DFT results

Mg4Ag3Au [Im-3m] (-0.75% biaxial strain in the (001) plane) was studied in r2SCAN meta-GGA (remark: doubtful: the k-mesh, or the interpolation on it, may be too coarse), where its volume per atom equals 17.7 Å3/atom.

Nb2O3Se [P3m1] (+3% biaxial strain in the (0001) plane) was studied in PBE+D2, where its DOS within ~0.2 eV of E_F equals 0.994 states/eV per atom.

Within PBE+D3(BJ), GaSiGe2 [P1] (P1 order with 62% unlike pairs) (remark: doubtful: it includes the strain energy of another functional's geometry) is found to have a ΔH_f of 0.16 eV per atom.

A sheet of CdHgBr4 (+3.2% uniaxial strain in its plane, at right angles to a shortest lattice vector, other dimensions held) was studied in GGA-PBE (remark: doubtful), where its hole conductivity effective mass (directional harmonic mean) equals 1.060 m₀.

Within GGA-PBE, CsCrP2Te7 [C2] (-1% uniaxial strain along [100]) is found to have a volume per atom of 40.1 Å3/atom.

RuPdSi2 [Pmn2_1] was studied in PET-OMat-S (machine-learned potential), where its wavenumber of the lowest-lying optical phonon at the Brillouin zone centre (negative if imaginary) equals 107.8 cm^-1.

Within DFT-LDA, TaVSe5 [I4mm] (at 0.5 GPa) is found to have a DOS within ~0.2 eV of E_F of 0.657 states/eV per atom.

Within GGA-PBE, ordered Ta0.8Nb0.2C [I4/mmm] is found to have a theoretical band-gap energy of 0.00 eV.

Within GGA-PBEsol, SiGe [P21/m] (+2% biaxial strain in the (001) plane) (remark: doubtful: the gap is so narrow that the bands may be inverted) is found to have a m_e* of 0.14 m₀.

Within PBE+SOC, Sn3SiGe4 [P3m1] (-1.5% biaxial strain in the (11-20) plane) is found to have a volume per atom of 27.6 Å3/atom.

HfSnS4 [Pc] was studied in GGA-PBEsol, where its theoretical lowest direct band-gap energy E_dir equals 0.663 eV.

Measurements on Ge (Fd-3m) find a highest zone-centre phonon of 300 cm⁻¹ (at room temperature, by Raman spectroscopy, on intrinsic Ge). 4H-germanium [P6_3/mmc] was studied in DFT-LDA (remark: without LO-TO splitting), where its highest Γ-point phonon frequency equals 297 cm^-1.

Within GGA-PBE, BaCaAsI [Pmm2] is found to have a ΔH_f of -1.28 eV per atom.

As measured, BeTe (F-43m) has a highest zone-centre phonon of 461 cm⁻¹ (film, Raman scattering). Within GGA-PBEsol, wurtzite BeTe [P63mc] (-0.75% uniaxial strain along [11-20]) (remark: without LO-TO splitting) is found to have a highest Γ-point phonon frequency of 512 cm^-1.

Within rev-vdW-DF2, HfMoSeTe3 [P3m1] (+2% biaxial strain in the (0001) plane) is found to have a volume per atom of 26.9 Å3/atom.

Within GGA-PBEsol, zinc-blende MnSe [F-43m] (remark: not the ground state; without LO-TO splitting) is found to have a highest Γ-point phonon frequency of 209 cm^-1.